Formula, Space group, Functional, Volume [A^3/atom], measured
ordered W0.5Mo0.5O2, "Cmmm, No. 65", r2SCAN+U, 11.8, -
NiBi31O32Se16, "P4mm, No. 99", r2SCAN, 18.6, -
SrNi2As2O8, "R-3, No. 148", r2SCAN+U+rVV10, 11.8, -
intermetallic Ac3Rh2, "R-3c, No. 167", r2SCAN, 33.0, -
Co5Al, P-62m, r2SCAN, 11.1, -
cesium calcium fluoride (Cs2CaF4), "I4/mmm, No. 139", r2SCAN, 21.4, -
Co7Pt, Fm-3m, r2SCAN, 11.6, -
face-centered cubic Na, -, r2SCAN, 37.8, "Na (Im-3m): volume = 37.98 Å³/atom (78 K, diffraction)"
ruthenium vanadium telluride (RuVTe3), "P2_1/m, No. 11", r2SCAN+rVV10, 25.3, -
yttrium silver nitride (Y3AgN), "Cmcm, No. 63", r2SCAN, 21.9, -
Ba2LaAsO6, Fm-3m, PBEsol, 14.7, -
Ni3PdSi4, P21/m, r2SCAN, 12.7, -
lanthanum vanadium oxide (LaV3O9), "P2_1/m, No. 11", r2SCAN, 13.3, -
scheelite HfGeO4, -, r2SCAN+rVV10, 10.3, volume = 10.34 Å³/atom (diffraction)
HfLaSbO6, "P312, No. 149", r2SCAN+rVV10, 14.3, -
TiPd6Bi, P4/mmm, r2SCAN+rVV10, 15.8, -